Q: What does rSCAN give for a 2D sheet of FeGaO2I2 (remark: doubtful: it includes the strain energy of another functional's geometry)?
A: The heat of formation is -1.18 eV/atom.

Task: estimate the r²SCAN result for Sr2CaGa3Si3H3 [R3].
Answer: lowest optical-branch frequency at the BZ center (negative for an imaginary mode) 98.59 1/cm

Task: estimate the LDA+SOC result for ordered W0.5Mo0.5S2 [P-6m2].
Answer: lowest optical-branch frequency at the BZ center (negative for an imaginary mode) 31.83 1/cm

Q: What does GGA-PBEsol give for double perovskite Ba2CoWO6 (under biaxial strain of -0.75% in the (001) plane)?
A: The density of states within about 0.2 eV of the Fermi energy is 0.455 states/eV per atom, the spin polarization ratio near the Fermi energy is -99.75 %, the max. atomic spin moment ms is 2.586 μB, the total energy per atom referenced to zero strain is 0.867 meV/atom and the average in-plane stress (tensile positive) is -1.419 GPa.
In the lab, unstrained Ba2CoWO6 (cubic double perovskite, rock-salt ordered, Fm-3m) shows an ordered moment of 2 μB (powder, for Co, 2 K, neutron diffraction).

Q: What does GGA-PBEsol give for Cs2AgBiF6 [Fm-3m]?
A: The lowest optical-branch frequency at the BZ center (negative for an imaginary mode) is -40.94 1/cm.

Q: What does GGA-PBEsol give for Pb2MgSSe2 [Immm] (under biaxial strain of +1% in the (010) plane)?
A: The maximum distance from Se to its first-shell neighbors is 3.167 Å and the perpendicular strain ε⊥ along the (010) normal is -0.260 %.

Task: estimate the PET-OMAD-S (machine-learned potential) result for HfTi3Ge2Si6 [P2] (external pressure of 3 GPa).
Answer: cell volume per atom 14.4 A^3/atom

Q: What does MACE-MPA-0+D3(BJ) (machine-learned potential) give for La2TaNbO8 [P2]?
A: The bulk modulus B0 is 139 GPa.

Q: What does SevenNet-0 (machine-learned potential) give for Ti2NF2I [Pmmm]?
A: The Hill-averaged shear modulus GH is 49.23 GPa, the VRH-averaged elastic modulus E is 127.2 GPa, the Voigt-Reuss-Hill Poisson ratio ν_VRH is 0.291, the longitudinal wave speed cL in a polycrystal is 5.891 km s⁻¹, the isotropic aggregate VS is 3.196 km s⁻¹ and the elastic Debye temperature θD is 423.4 K.

Q: What does GGA-PBEsol give for Sn2Si2CGe3 [Amm2] (uniaxial strain ε = +1.5% along [010])?
A: The cell volume per atom is 21.4 A^3/atom.

Q: What does GGA-PBE give for La4Fe3Sb8 [P-4m2]?
A: The lattice parameter a is 4.378 Å and the c lattice constant is 20.87 Å.

Task: estimate the PET-OMat-S (machine-learned potential) result for In3ScAl2N6 [P31m].
Answer: Hill-averaged shear modulus GH 69.15 GPa, VRH-averaged elastic modulus E 178.6 GPa, C11 237.2 GPa, C12 104.5 GPa, C13 85.60 GPa and C33 256.3 GPa

Task: estimate the GGA-PBE result for BaPbSn2O6 [Pmm2] (external pressure of 8 GPa).
Answer: cell volume per atom 13.7 A^3/atom

Task: estimate the r²SCAN result for Rb2PbGeO4 [C2].
Answer: mean distance d_avg of the 4 nearest atoms from the Rb site 2.886 Å

Q: What does WC give for Ge3Si3C2 [P3m1]?
A: The density of states within about 0.2 eV of the Fermi energy is 0.283 states/eV per atom.

Task: estimate the PET-OMAD-S (machine-learned potential) result for Ti3Nb [Pm-3m].
Answer: heat of formation 0.09 eV/atom

Q: What does GGA-PBEsol give for Ru3Co2Ni [Cmmm]?
A: The density of states within about 0.2 eV of the Fermi energy is 1.245 states/eV per atom, the spin polarization ratio near the Fermi energy is 3.01 % and the max. atomic spin moment ms is 0.825 μB.

Q: What does PBE+rVV10L give for cubic lead hafnium oxide [Pm-3m] (starting from the Pm-3m structure)?
A: The heat of formation is -2.63 eV/atom.

Q: What does GGA-PBE give for InGaPSb [Pm] (under biaxial strain of +0.75% in the (001) plane)?
A: The lattice parameter a is 7.141 Å, the lattice constant b is 4.302 Å, the c lattice constant is 7.403 Å, the mass density is 4.925 g cm⁻³, the ⟨dNN⟩ is 2.544 Å and the minimum first-shell coordination distance d_min of Ga is 2.419 Å.

Task: estimate the SevenNet-l3i5 (machine-learned potential) result for HgBa2CoO4 [P4/mmm] (remark: doubtful: it relaxed to a cell whose proportions differ from the given one's by over 8%).
Answer: C44 17.35 GPa, Voigt-Reuss-Hill Poisson ratio ν_VRH 0.320, longitudinal wave speed cL in a polycrystal 3.848 km s⁻¹, isotropic aggregate VS 1.980 km s⁻¹ and elastic Debye temperature θD 246.4 K

Task: estimate the PBE+D3(BJ) result for Sn2PtS5Se [P3m1] (uniaxial strain ε = -1% along [0001]).
Answer: CBM effective mass 0.37 m0

Q: What does GGA-PBE give for NaAuSe [P4/nmm]?
A: The cell volume per atom is 22.2 A^3/atom.

Task: estimate the GGA-PBEsol result for Na6SnWO8 [P2] (remark: doubtful).
Answer: CBM effective mass 0.96 m0

Task: estimate the rev-vdW-DF2 result for Mo4SeTe7 [Pm] (+3% biaxial strain in the (001) plane, other dimensions held).
Answer: average in-plane stress (tensile positive) 4.316 GPa

Q: What does PET-OMAD-S (machine-learned potential) give for ordered Hf0.25Zr0.75Si2 [Amm2] (remark: without LO-TO splitting)?
A: The ω_max(Γ) is 438 1/cm.

Q: What does mBJ give for Zn5SSe3Te [Imm2] (remark: doubtful)?
A: The reciprocal of the direction-averaged inverse hole effective mass is 0.600 m0.

Task: estimate the SCAN result for V4CN3 [Pm-3m].
Answer: calculated electronic band gap 0.00 eV

Task: estimate the WC result for TlGaO2 [Fd-3m] (external pressure of 5 GPa).
Answer: cell volume per atom 18.1 A^3/atom

Task: estimate the PET-OMat-S (machine-learned potential) result for CsInCl2 [Cmcm] (remark: without LO-TO splitting).
Answer: ω_max(Γ) 151 1/cm

Q: What does GGA-PBEsol give for KY2CuS4 [Cmcm] (under biaxial strain of -1% in the (001) plane)?
A: The lattice parameter a is 3.861 Å, the lattice constant b is 13.19 Å, the c lattice constant is 13.60 Å, the mass density is 3.919 g cm⁻³, the ⟨dNN⟩ is 2.545 Å and the minimum first-shell coordination distance d_min of K is 3.033 Å.
Experimentally, KY2CuS4 (Cmcm) has a = 3.947, b = 13.345, c = 13.668 Å (153 K, X-ray diffraction, on the paper's own axes).

Q: What does PET-OMAD-S (machine-learned potential) give for In4Ga4Se6TeS [Amm2] (uniaxial strain ε = +1% along [010])?
A: The cell volume per atom is 25.0 A^3/atom.

Q: What does PET-MAD-S 1.6 (machine-learned potential) give for In2AlSb3 [P3m1]?
A: The cell volume per atom is 33.1 A^3/atom.